Sb2SSeTe [R3m], +1.5% biaxial strain in the (0001) plane, other dimensions held by GLLB-SC => m_e* 0.36 mₑ
layered hexagonal NSc by r²SCAN0 => calculated band-gap energy 2.48 eV; vs observed: NSc (rock salt, Fm-3m): band gap = 1.2 eV (ARPES)
Hf₃O₈V [Pmmm, no. 47] by PBEsol => mean atomic volume 10.1 Å^3/atom
F₃Fe₂O [Cmcm, no. 63], (001)-plane biaxial strain: +1% by LDA+U (remark: not the ground state) => largest atomic spin magnetic moment 4.058 Bohr magnetons
Cu₂Li₂S₄Sn [I4̄2m, no. 121] by PET-OMat-S (machine-learned potential) => lowest q = 0 optical phonon frequency ν_opt (minus sign if imaginary) 61.10 cm^-1
MoO₆W [Amm2, no. 38], (001)-plane biaxial strain: +2% by HSE06@PBE => calculated band-gap energy 2.77 eV
PtCoSi4 [R-3m] by PBE => average DOS within approximately ±0.2 eV of the Fermi level 0.198 states/eV per atom
α-CaF₂, +3% strain applied along the [001] axis by GW (G₀W₀@PBE) => calculated direct band gap 10.79 eV; vs observed: unstrained CaF2 (Fm-3m): smallest direct gap = 12.1 eV (far-UV reflectance)
CdMg₂O₄Zn [P3m1, no. 156], ordered P3m1 structure with 10% unlike-atom pairs by PBE => total energy with respect to the P3m1 configuration with 20% unlike-atom pairs 4.941 meV/atom
perovskite BaO₃Sn by PBE => bulk modulus B_0 134 GPa; vs observed: bulk modulus = 178 GPa (cubic perovskite, powder, high-pressure x-ray diffraction)
L12 ScGa3 [Pm-3m] by PBE => bulk modulus B_0 72 GPa
Al₃As₆Ga₂In [Cm, no. 8] by B3LYP => calculated direct band gap 2.008 eV